First-principles data

[HSE06+D3(BJ)] Pt3TeS2Se3 (space group No. 156) (remark: doubtful: it relaxed to a cell whose proportions differ from the given one's by over 8%): volume = 18.8 Å³/atom
[r2SCAN+rVV10] AgInSe2 (space group R-3m), -1.5% uniaxial strain along [1-100]: volume = 22.1 Å³/atom; vs observed: unstrained AgInSe2 (I-42d): volume 27.00 Å³/atom (diffraction)
[MACE-MPA-0 (machine-learned potential)] CuSnAs2 (space group No. 122): bulk modulus = 60 GPa
[PET-OMAD-S (machine-learned potential)] AgGaTe2 (space group No. 115): volume = 30.1 Å³/atom; vs observed: AgGaTe2 (I-42d): volume 29.51 Å³/atom (diffraction)
[r²SCAN] Pd6AgAu3Sn2 (space group No. 8): density of states within about 0.4 eV of the Fermi level = 0.299 states/eV per atom, highest zone-centre vibration of the computed cell = 186.8 cm⁻¹, energy of mixing from Pd3Ag2Sn and Pd3Au2Sn in the Cmmm structure = -4.238 meV/atom
[LAK] TaRh2Ga (space group No. 139), using the HfRh2Ga cell parameters: density of states within about 0.2 eV of the Fermi level = 0.588 states/eV per atom, mean Fermi velocity = 2.866 10⁵ m/s
[r²SCAN] Ba3AsCl3 (space group No. 221) (remark: without LO-TO splitting): highest zone-center phonon frequency = 137 cm-1
[PBEsol] Hf3TiCN3 (space group No. 221): bulk modulus = 274 GPa
[rMS-RPBEl] NbAl2Mn3 (space group No. 123), using the HfAl2Mn3 cell parameters: density of states within about 0.2 eV of the Fermi level = 0.700 states/eV per atom, spin polarisation near the Fermi level = -10.20 %, largest spin moment on one atom = 3.464 μB
[PBEsol] TiNbGaC (space group No. 187): phonon-limited resistivity at 300 K = 28.6 μΩ cm
[HSE06] LaCuO2 (space group P63/mmc), -0.5% biaxial strain in the (0001) plane: calculated smallest direct gap = 4.009 eV
[PBEsol] MgLu3O (space group No. 47): phonon-limited resistivity at 300 K = 32.6 μΩ cm